AM05 predicts that silver aluminum sulfide (AgAl2S4) (space group P-42m) has a density of states within about 0.2 eV of the Fermi energy of 0.587 states/eV per atom. HISS gives mercury chromite (HgCr2O4) (space group I41/amd) (-1% biaxial strain in the (100) plane) a calculated direct gap Eg,dir of 4.011 eV and a maximum local spin moment of 2.492 μB. Experimentally, HgCr2O4 (Fd-3m) has an ordered moment of 1.74 μB (for Cr, assuming a single magnetic phase, at a low temperature, by neutron diffraction, on a polycrystal). EAM (force field) gives the Ti-Ni-Cu compound TiNiCu2 (space group P4/nmm) (remark: doubtful: it relaxed to a cell whose proportions differ from the given one's by over 8%; without LO-TO splitting) an ω_max(Γ) of 262 cm-1. HSE06 gives Mg2BeSe2Te (space group P3m1) an enthalpy of formation of -1.09 eV atom⁻¹. rVV10 gives C2H8CdI2N4Te2 (space group P21/c) a directionally averaged hole effective mass (harmonic mean) of 2.127 m_e. HSE06 gives AsGaO2S (space group P4mm) a calculated bandgap of 1.75 eV. rVV10 predicts that HfTaSeTe3 (space group Pm) has a lowest optical-branch frequency at the BZ center (negative for an imaginary mode) of 68.18 cm-1. LDA predicts that 1T-VSeS (space group P3m1) has a mean atomic volume of 16.7 Å3/atom. r2SCAN gives Fe2AgSbTe4 (space group Aem2) (+1.2% biaxial strain in the (001) plane) (remark: doubtful: it relaxed to a cell whose proportions differ from the given one's by over 8%) a mean atomic volume of 31.8 Å3/atom. HSE06 gives alpha-PbO2-type stannic oxide a calculated bandgap of 3.20 eV. As measured, SnO2 (Pbcn) has a band gap of 3.74 eV (film, optical transmission). PBEsol predicts that KMgBiI6 (space group P312) (+1.5% biaxial strain in the (0001) plane, other dimensions held) has a calculated direct gap Eg,dir of 2.809 eV. rSCAN gives strontium palladium bismuth oxide (SrPdBi2O6) (space group R3) a CBM effective mass of 1.21 m_e. SevenNet-l3i5 (machine-learned potential) gives chromium bismuth selenide (CrBiSe2) (space group R-3m) an enthalpy of formation of -0.41 eV atom⁻¹. PET-OMat-S (machine-learned potential) predicts that titanium chromium boride (Ti3CrB4) (space group R-3m) has an enthalpy of formation of -0.31 eV atom⁻¹. PET-OMAD-S (machine-learned potential) predicts that Al7InN2P6 (space group Pmm2) (-1.2% uniaxial strain along [010]) has a strain energy per atom of 1.095 meV per atom and an applied uniaxial stress (σ > 0 for tension) of -1.663 GPa. r2SCAN predicts that the Zr-Hf-Co compound ZrHf4Co (space group P4/mmm) (-1.2% uniaxial strain along [001]) has a lattice parameter along the a axis of 3.185 Å, a c lattice constant of 11.81 Å, a mass per unit volume of 11.97 g/cm³, an average nearest-neighbor distance of 2.920 Å, a distance from zirconium to the closest atom in its first coordination shell of 3.185 Å and a longest Zr bond length in the first coordination shell of 3.199 Å. TASK gives platinum selenide (Pt2Se3) (space group Cmcm) a density of states within about 0.2 eV of the Fermi energy of 0.237 states/eV per atom. r2SCAN predicts that Sn2Pb3SSe4 (space group R3m) has a lattice parameter along the a axis of 4.295 Å, a c lattice constant of 52.63 Å, a mass per unit volume of 7.151 g/cm³, an average nearest-neighbor distance of 3.017 Å, a distance from selenium to the closest atom in its first coordination shell of 3.013 Å and a longest Se bond length in the first coordination shell of 3.083 Å. HSE06 predicts that vanadium tin platinum sulfide (VSn2PtS8) (space group P-3m1) (spins ferromagnetic) has a maximum local spin moment of 1.191 μB. HSE06 predicts that the Zr-Co-Zn-Hg compound Zr3Co3Zn2Hg (space group Amm2) (Amm2 order with 33% unlike pairs) has a magnetization M of 0.41 μB/atom. r2SCAN predicts that monoclinic strontium aluminate has a median energy of optical transitions of 11.79 eV. MEAM (force field) gives the Fe-Mn-Ni compound FeMn3Ni3 (space group R3m) (+0.8% uniaxial strain along [0001]) a mean atomic volume of 11.8 Å3/atom. MS0 predicts that AlAgSiS4 (space group I-4) has a calculated bandgap of 3.46 eV. PBEsol gives yttrium lutetium aluminum oxide (YLuAl2O6) (space group P-3m1) a CBM effective mass of 0.38 m_e. r2SCAN+SOC predicts that MoCr3Al2C2 (space group P3m1) (-0.5% biaxial strain in the (10-10) plane) has a density of states within about 0.2 eV of the Fermi energy of 0.662 states/eV per atom. r2SCAN predicts that Ti2TaVN2 (space group P4mm) (-1.5% biaxial strain in the (100) plane) (remark: doubtful: two programs disagree under PBEsol) has an extinction coefficient k at 589 nm of 3.172 and an extinction coefficient k at 193 nm of 2.351. SevenNet-0 (machine-learned potential) gives calcium lutetium ruthenium oxide (Ca2LuRuO6) (space group C2/m) a polycrystalline shear modulus in the Voigt-Reuss-Hill approximation of 57.27 GPa, an E_VRH of 151.8 GPa, a VRH Poisson's ratio of 0.326, a polycrystalline longitudinal sound velocity of 6.175 km s⁻¹, a vt (polycrystal) of 3.139 km s⁻¹ and a Debye temperature from elastic constants of 446.3 K. LDA gives the Pd-Pt-Ag-Zn compound PdPtAgZn (space group I4/mmm) a density of states within about 0.2 eV of the Fermi energy of 0.338 states/eV per atom. PBEsol+D3 gives As4GeS8 (space group F-43m) (at 4.5 GPa) a strong-absorption edge at α = 10 × 10⁴ cm⁻¹ of 1.519 eV, a R(589 nm) of 39.13 %, a n(589 nm) of 4.274, an extinction coefficient k at 589 nm of 0.520, a n(193 nm) of 1.337 and an extinction coefficient k at 193 nm of 2.377. PET-OMat-S (machine-learned potential) predicts that SrCsCO3F (space group P-6m2) has a mean atomic volume of 18.2 Å3/atom. RS-DDH predicts that BeMnTe2 (space group I-42d) has a calculated bandgap of 2.81 eV. HSE06 gives lithium osmium bromide (LiOsBr6) (space group R-3m) (at 1 GPa) a maximum local spin moment of 2.199 μB.